RuNiGe2 in P2_1, #4 was studied in r²SCAN (remark: doubtful: it includes the strain energy of another functional's geometry), where its formation enthalpy equals -0.2 eV/atom.
Experiment gives MgSe (NaCl type (B1), Fm-3m) a formation enthalpy of -272 kJ/mol (298 K). Within PET-OMat-S (machine-learned potential), wurtzite MgSe in P63mc is found to have a formation enthalpy of -1.3 eV/atom.
Within LDA, SbAlPAs in P3m1, #156 is found to have a formation enthalpy of -0.1 eV/atom.
Within PBE+D3(BJ), Pt3S2Se4 in C2/m, #12 (50% unlike-species pairs, C2/m ordering) is found to have a formation enthalpy of -0.4 eV/atom.
Ti4PtZn in C2/m, #12 was studied in PBE+rVV10L (remark: doubtful: it includes the strain energy of another functional's geometry), where its formation enthalpy equals -0.4 eV/atom.
MgAgAs-type LuAuSn was studied in MACE-MPA-0 (machine-learned potential), where its formation enthalpy equals -0.8 eV/atom.
Within LDA, ZrAl2Sn in Pmm2, #25 (remark: doubtful: it includes the strain energy of another functional's geometry) is found to have a formation enthalpy of -0.2 eV/atom.
Within PBEsol, Au4PbSiP4 in Amm2, #38 is found to have a formation enthalpy of 0.0 eV/atom.
GeC in Cm, #8 was studied in PET-OMat-S (machine-learned potential), where its formation enthalpy equals 0.6 eV/atom.
In the lab, SiO2 (low-temperature quartz, P3121) shows a formation enthalpy of -911.5 kJ/mol (298 K). Within r2SCAN+rVV10, SiO2 in P2_13, #198 is found to have a formation enthalpy of -3.0 eV/atom.
Within LDA, PbCdTe2 in P-6m2, #187 (remark: doubtful: it includes the strain energy of another functional's geometry) is found to have a formation enthalpy of -0.1 eV/atom.
Na2WSe4 in P-62m, #189 was studied in PBE, where its formation enthalpy equals -0.5 eV/atom.
Within PET-OMAD-S (machine-learned potential), ordered Ta0.5Nb0.5P in P4/mmm, #123 is found to have a formation enthalpy of -0.6 eV/atom.
NaBaCeSbO6 in F-43m, #216 was studied in PBEsol, where its formation enthalpy equals -2.5 eV/atom.
Within SCAN, In6P2As3Sb in P3m1, #156 (remark: doubtful: it includes the strain energy of another functional's geometry) is found to have a formation enthalpy of -0.1 eV/atom.
Within PBE, GaInAs2 in C2/m is found to have a formation enthalpy of 0.0 eV/atom.
HfTaTi2Si4 in Pmm2 was studied in MACE-MPA-0 (machine-learned potential), where its formation enthalpy equals -0.4 eV/atom.
Within PBEsol, YAlSe3 in Imma, #74 is found to have a formation enthalpy of -1.2 eV/atom.
CdNiSeTe in R3m was studied in PBE (remark: doubtful: it includes the strain energy of another functional's geometry), where its formation enthalpy equals 0.0 eV/atom.
Hf2Ta in P-3m1, #164 was studied in PBE, where its formation enthalpy equals 0.2 eV/atom.
When PtSi (Pnma) is measured, the formation enthalpy is -120 kJ/mol, or -0.62 eV/atom (298.15 K). PtSi in P6_3/mmc, #194 was studied in revTPSS, where its formation enthalpy equals -0.6 eV/atom.
Within PET-MAD-S 1.6 (machine-learned potential), ZrTi3Si4 in Cc is found to have a formation enthalpy of -0.8 eV/atom.
Within PBE+U, GdNi2GaSi2 in Cmcm, #63 is found to have a formation enthalpy of -0.6 eV/atom.
Within optB88-vdW, YScPt2Ga10 in Pmmm, #47 is found to have a formation enthalpy of -0.5 eV/atom.
CoPd4C in P2_1/c, #14 was studied in PBE, where its formation enthalpy equals 0.2 eV/atom.
Within PBE, TaSi4C5 in R3m, #160 is found to have a formation enthalpy of -0.1 eV/atom.
Within r²SCAN, Mn6AlGaC2 in P4/mmm (remark: doubtful: it includes the strain energy of another functional's geometry) is found to have a formation enthalpy of -0.1 eV/atom.
TiPt2Al3 in P-3m1, #164 was studied in MACE-MPA-0 (machine-learned potential), where its formation enthalpy equals -0.6 eV/atom.
Within r2SCAN+SOC, a sheet of CuC2N2Te2 (remark: doubtful: it includes the strain energy of another functional's geometry) is found to have a formation enthalpy of 0.5 eV/atom.
Within PBE, Pb2ZrNbO6 in Fm-3m, #225 is found to have a formation enthalpy of -2.2 eV/atom.
Within LDA, orthorhombic ZnGeN2 in Pna21 (remark: doubtful: it includes the strain energy of another functional's geometry) is found to have a formation enthalpy of -0.5 eV/atom.
SnYSbS4 in I-4m2, #119 was studied in PBEsol, where its formation enthalpy equals -0.9 eV/atom.